First-principles data

formula & space group & measured & theory & remark & result \\
\hline
tetragonal Fe3B & #82 & - & r²SCAN & - & magnetization M 1.82 μ_B/atom \\
Sr3MoN4 & #15 & - & r²SCAN & - & modulus of elasticity in shear 30 GPa; modulus of elasticity 79 GPa \\
Mg2VO3 & #164 & - & HSE06 & - & phonon mean free path at 50% cumulative lattice thermal conductivity at 300 K (BTE, HSE06) 25.8 nm; HSE06-BTE ratio of four-phonon to total scattering for heat-conducting modes at T = 300 K 7.2 %; HSE06 lattice thermal conductivity for 50 nm grains normalized to the bulk value at 300 K 55.3 % \\
Bi2Se & P-3m1 & - & r2SCAN+D4 & - & volume per atom 32.0 A^3/atom \\
ordered Cd0.75Zn0.25S & #215 & - & r²SCAN & - & B0 64 GPa \\
HgSnAs2 & #122 & - & HSE06+D3 & - & theoretical band gap Eg 0.00 eV \\
Mg2V4O9 & #15 & - & HSE06 & - & theoretical direct gap Eg^dir 1.11 eV \\
ordered Ta1.5Nb1.5Sn(02-21) surface & #155 & - & r²SCAN & - & specific surface energy 2.11 J m⁻² \\
DyHfB4 & P6/mmm & - & isotropic Eliashberg theory in r2SCAN & - & isotropic Eliashberg Tc (r2SCAN) 0.0 K \\
Hf3PdC(021) surface & #63 & - & r²SCAN & - & specific surface energy 2.24 J m⁻² \\
RbSc(SeO3)2 & #186 & optical gap = 4.9 eV (298 K, UV-vis diffuse reflectance) & HSE06 & - & theoretical band gap Eg 5.93 eV \\
YSb3Te6 & #11 & - & MPB, on r2SCAN+rVV10 with the gap of HSE06 & the shortest wavelength that was tried & min. wavelength for anomalous dispersion (negative β2) in a waveguide 1976 nm \\